- Zn2Pb3Te5 (space group C2/m): PET-OMAD-S (machine-learned potential) softest optical mode frequency at q = 0 (negative if unstable) -49.54 cm^-1
- Ag2EuSi2 (space group I4/mmm): optPBE-vdW net magnetization 1.36 μB per atom
- MgBa4Te5 (space group R-3m): DFT (PBEsol) softest optical mode frequency at q = 0 (negative if unstable) 33.85 cm^-1, mean high-frequency relative permittivity 6.915, directionally averaged lattice thermal conductivity κL at room temperature 1.379 W/mK, in-plane (⊥ c) lattice thermal conductivity at room temperature 1.120 W/mK, c-axis component of the lattice thermal conductivity tensor at room temperature 1.896 W/mK, isotropic average of the lattice thermal conductivity tensor at room temperature in the absence of isotopic disorder 1.386 W/mK
- AuRb2I (space group P4/mmm): DFT (PBEsol) average volume per atom 37.2 Å^3/atom
- La2SrS2F4 (space group I4/mmm): HSE06 hybrid DFT a 4.054 angstrom, cell parameter along the c axis 19.79 angstrom, crystal density 5.162 g cm⁻³, nearest-neighbor distance averaged over all atoms 2.609 angstrom
- CuSO4 (space group I-4), on the lattice of AgSO4: HSE06 hybrid DFT (remark: doubtful: the cells may be in different spin or electronic states, so their differences needn't come from the stated change) computed energy gap 3.62 eV
- ordered Sn0.5Ge0.5O (space group P4mm), (001) in-plane biaxial strain of -3%: r2SCAN+rVV10 average volume per atom 14.7 Å^3/atom
- ordered Ga0.25Al0.75P (space group P3m1): GFN1-xTB (tight binding) average volume per atom 21.7 Å^3/atom
- CuLaMgP2 (space group P3m1): PET-MAD-S 1.6 (machine-learned potential) formation energy per atom -1.06 eV per atom
- Tl2MgSeSTe2 (space group P1): DFT (PBEsol) computed smallest direct gap 0.300 eV
- Mo2WTaN4 (space group P-3m1), at 3 gigapascals: r2SCAN-L computed energy gap 0.00 eV
- CdO (space group R3m): PBEsol+D3(BJ) average volume per atom 15.7 Å^3/atom [experiment: CdO (Fm-3m): volume 12.95 Å³/atom (diffraction)]
- PdRb2Cl3Br (space group Amm2): DFT (PBEsol) static dielectric constant κ 5.1
- Ge3Sn2C3 (space group Fmm2): HSE06 hybrid DFT average volume per atom 16.3 Å^3/atom
- AuAgNa2F8 (space group Fmmm): DFT (PBEsol) B0 33 GPa
- GaPd2Mg (space group P63/mmc): MACE-MPA-0 (machine-learned potential) average volume per atom 17.2 Å^3/atom
- cubic ZnS, under uniaxial strain of -2% in the [001] direction: r2SCAN+D4 (remark: without LO-TO splitting) highest optical phonon frequency at Γ 282 cm^-1 [experiment: unstrained ZnS (F-43m): highest zone-centre phonon 277.5 cm⁻¹ (16 K, Raman scattering)]
- SnHfPb2O6 (space group Imm2), using the Pb2HfTiO6 cell parameters: HSE06 hybrid DFT computed energy gap 2.77 eV
- Se4I4Br3Cl (space group P1): rVV10 formation energy per atom -0.33 eV per atom
- Ga5PN3Sb (space group Imm2): DFT (PBEsol) average volume per atom 15.7 Å^3/atom
- NbScSr2O6 (space group R-3), using the Sr2ScBiO6 cell parameters: r2SCAN meta-GGA static dielectric constant κ 111.8
- Ga4PAs3 (space group Pmm2): r2SCAN meta-GGA softest optical mode frequency at q = 0 (negative if unstable) 77.47 cm^-1, directionally averaged lattice thermal conductivity κL at room temperature 36.00 W/mK, isotropic average of the lattice thermal conductivity tensor at room temperature in the absence of isotopic disorder 36.76 W/mK
- Cu2AgAl (space group P2/m), using the NiAgCu2 cell parameters: r2SCAN meta-GGA near-Fermi-level density of states (DOS, window half-width ≈ 0.2 eV) 0.269 states/eV per atom, average Fermi velocity 9.507 10⁵ m/s, direction-averaged Drude plasma frequency 8.055 eV, direction-averaged ρλ 8.606 10⁻¹⁶ Ω m²
- GaCd2AgSe4 (space group I-42m): HSE06 hybrid DFT computed energy gap 1.43 eV [experiment: GaCd2AgSe4 (Pmn21): band gap 1.7 eV (293 K, optical absorption edge)]
- Ni2CuPt3Nb6 (space group C2/m), at 20 gigapascals: rev-vdW-DF2 near-Fermi-level density of states (DOS, window half-width ≈ 0.4 eV) 0.611 states/eV per atom
- GaIn5As2Sb4 (space group C2), (001) in-plane biaxial strain of +1.5%: r2SCAN meta-GGA strain energy per atom 3.705 meV atom⁻¹, average in-plane stress (tensile positive) 1.232 GPa
- TlSb2O4Br (space group P4/mmm): r2SCAN meta-GGA direction-averaged hole mass mh (harmonic mean) 0.803 m0, median photon energy hν for optical transitions 5.750 eV
- Fe4TiSc (space group F-43m): r2SCAN meta-GGA (remark: doubtful) near-Fermi-level density of states (DOS, window half-width ≈ 0.2 eV) 0.388 states/eV per atom, spin polarization around the Fermi energy -15.57 %, maximum local spin moment 2.539 μ_B
- InRuZr2 (space group P4/mmm), using the Zr2FeIn cell parameters: HISS (remark: doubtful: it relaxed to a cell whose proportions differ from the given one's by over 8%) computed energy gap 0.00 eV
- SnCdK2S4 (space group C2): SevenNet-l3i5 (machine-learned potential) B0 21 GPa
- Al2Ga2PAsSb2 (space group Amm2): r2SCAN meta-GGA Al–neighbour distance averaged over the 4 closest atoms 2.542 angstrom
- ordered Mg0.75Cd0.25Se (space group P-4m2): DFT-LDA computed smallest direct gap 1.958 eV